Calculated properties

ordered Zr0.5Ti0.5Nb2Cd (space group Pmmm), 2:2 superlattice by r2SCAN+D3(BJ)-ATM → average DOS within approximately ±0.4 eV of the Fermi level 1.106 states/eV per atom
IrSnS (space group P21/c) by PET-OMat-S (machine-learned potential) → elastic Debye temperature θD 350.7 K
ordered Sc0.5Al0.25Ga0.25N (space group Pm), 3:3 superlattice by HSE06+BSE → reflectance at 589 nm 18.21 %, n(589 nm) 2.489
ZrNiCuAl (space group P-3m1) by PET-OMat-S (machine-learned potential) → GH 61.90 GPa, Young's modulus (Voigt–Reuss–Hill average) 160.7 GPa, stiffness matrix element C11 220.8 GPa, stiffness matrix element C12 93.68 GPa, stiffness matrix element C13 85.69 GPa, stiffness matrix element C33 222.1 GPa
Co2C (space group Pnnm) by RPA@PBEsol (remark: doubtful: it includes the strain energy of another functional's geometry) → enthalpy of formation 0.3 eV atom⁻¹; vs lab value: formation enthalpy = 16.7 kJ/mol (298 K)
MgNbFeCo (space group P4/nmm), 1:1 superlattice by DFT (LDA) → volume per atom 13 Å³ per atom
SrMgNi2Si2 (space group P-3m1) by DFT (PBEsol) → average DOS within approximately ±0.4 eV of the Fermi level 0.469 states/eV per atom
ordered Mo0.5W0.5Ge2 (space group Cmme), 2:2 superlattice by DFT (LDA) → average DOS within approximately ±0.4 eV of the Fermi level 0.266 states/eV per atom
RbAgCdSe2 (space group I-4m2) by DFT (LDA) (remark: doubtful) → reciprocal of the direction-averaged inverse hole effective mass 1.423 mₑ
LiNaTaNbSe6 (space group Amm2), 2 + 2 superlattice by DFT (PBEsol) → enthalpy of formation -0.6 eV atom⁻¹
LiTlBr2Cl2 (space group P21/m), 2:2 superlattice by PET-OMat-S+D3(BJ) (machine-learned potential) → GH 8.97 GPa, Young's modulus (Voigt–Reuss–Hill average) 23.08 GPa, ν (Hill average) 0.286
ordered AlAs0.5P0.5 (space group P-6m2), 1:1 superlattice by DFT (LDA) → average DOS within approximately ±0.4 eV of the Fermi level 0.214 states/eV per atom, Γ-point frequency of the computational cell's topmost phonon branch 389.9 cm^-1
HfPd2Cu (space group P4/mmm) by TM → enthalpy of formation -0.5 eV atom⁻¹
Ca4Cu3Ag3Ga2 (space group R-3m), 1:1 superlattice by OFR2 (remark: doubtful: it includes the strain energy of another functional's geometry) → enthalpy of formation -0.2 eV atom⁻¹
AgAl2S3Br (space group Cm) by DFT (r2SCAN) → enthalpy of formation -1.1 eV atom⁻¹
SnAt2, atomically thin sheet, parallel bilayer, At-on-Sn stacking by DFT (r2SCAN) → E_vac − E_CBM 3.8 eV
TaRh (space group Pmma) by DFT (LDA) → average DOS within approximately ±0.4 eV of the Fermi level 0.916 states/eV per atom
Heusler Co2MnSi by DFT (LDA) → average DOS within approximately ±0.4 eV of the Fermi level 0.469 states/eV per atom, spin polarization P close to the Fermi level 32.30 %, maximum site-projected spin moment 2.789 μ_B; vs lab value: ordered moment = 3.57 μB (Heusler, for Mn)
HfNbCS (space group P-6m2) by WC (remark: doubtful: it includes the strain energy of another functional's geometry) → enthalpy of formation -1.2 eV atom⁻¹
CaMg2S3 (space group P-3m1) by DFT (r2SCAN) → volume per atom 19 Å³ per atom
ZnCdTaN3 (space group Cm), 2:2 superlattice by DFT (r2SCAN) → volume per atom 14 Å³ per atom
PdAuSn8 (space group C222), 1:1 superlattice by SCAN → volume per atom 24 Å³ per atom
ordered HfZrCSe0.5S0.5 (space group P-6m2), 3:3 superlattice by DFT (PBEsol) → volume per atom 15 Å³ per atom
LuHfMnNi2 (space group Pmmn), 2 + 2 superlattice by DFT (r2SCAN) → volume per atom 17 Å³ per atom
LiNbO3-type ZnSnO3 (space group R3c) by hybrid DFT (HSE06) → unit cell dimension a 5.274 Å, unit cell dimension c 14.04 Å, crystal density 6.837 g/cm3, mean distance to the closest neighbouring atom 2.012 Å, mean interatomic distance between tin and its 6 nearest neighbouring atoms 2.069 Å; vs lab value: a = 5.262, c = 14.003 Å (powder)
LaYAs2Te2 (space group Pmc21), 1 + 1 superlattice by DFT (r2SCAN) → volume per atom 27 Å³ per atom
ordered Zn0.5Cd0.5CN2 (space group R-3m), 1:1 superlattice by DFT (PBEsol) → εs 16
CrB-type YGe (space group Cmcm) by WC (remark: doubtful: it includes the strain energy of another functional's geometry) → enthalpy of formation -1.0 eV atom⁻¹
ordered Si0.5Ge0.5S2 (space group P21) by MS-PBEl (remark: doubtful: it includes the strain energy of another functional's geometry) → enthalpy of formation -0.5 eV atom⁻¹
Fe2PtPdSiGe (space group P4mm), 2:2 superlattice by rSCAN → average DOS within approximately ±0.4 eV of the Fermi level 0.527 states/eV per atom, spin polarization P close to the Fermi level -63.16 %, maximum site-projected spin moment 2.238 μ_B
Ta2Si3 (space group C2/m) by LAK → average DOS within approximately ±0.4 eV of the Fermi level 0.262 states/eV per atom
PdAl2 (space group Fm-3m) by DFT (PBEsol) → volume per atom 17 Å³ per atom